Calculated properties

Ni3Co3Ir2 (Pmn2_1) (2 + 2 superlattice) was studied in SevenNet-0 (machine-learned potential), where its shear modulus (Hill average) equals 62.77 GPa, its Young's modulus (Hill average) equals 169.5 GPa, its Poisson's ratio (Hill average) equals 0.350, its longitudinal speed of sound in a polycrystal equals 4.583 km/s, its transverse speed of sound in a polycrystal equals 2.201 km/s and its elastic Debye temperature equals 323.5 K.

MnLi2Cl4 (Cmmm) was studied in r²SCAN, where its shear modulus (Hill average) equals 16.08 GPa, its Young's modulus (Hill average) equals 40.11 GPa, its highest zone-centre vibration of the computed cell equals 348.5 cm⁻¹, its largest spin moment on one atom equals 4.558 μB, its orbital moment of the most magnetic element equals 0.000 μB and its Poisson's ratio (Hill average) equals 0.247.

zincite (zinc monoxide) was studied in optB86b-vdW, where its shear modulus (Hill average) equals 39.42 GPa, its Young's modulus (Hill average) equals 108.0 GPa, its elastic constant C11 equals 195.4 GPa, its elastic constant C12 equals 118.1 GPa, its elastic constant C13 equals 103.5 GPa and its elastic constant C33 equals 205.6 GPa. When ZnO (P63mc) is measured, the shear modulus is 46.3 GPa (wurtzite, single crystal, 298 K, Hill average from single-crystal constants, ultrasonic pulse), the Young's modulus is 116 GPa (ceramic, 298 K, 1.8% porosity), the C11 is 209.7 GPa (single crystal, 300 K), the C12 is 121.1 GPa (zincite, single crystal, 298 K), the C13 is 101.3 GPa (hexagonal, single crystal, 293 K, ultrasonic) and the C33 is 210.9 GPa (single crystal).

Within MACE-MPA-0 (machine-learned potential), CoTeS (Pmn2_1) is found to have a shear modulus (Hill average) of 52.92 GPa, a Young's modulus (Hill average) of 134.6 GPa, a highest zone-centre vibration of the computed cell of 262.0 cm⁻¹, a Poisson's ratio (Hill average) of 0.271, a longitudinal speed of sound in a polycrystal of 4.939 km/s and a transverse speed of sound in a polycrystal of 2.766 km/s.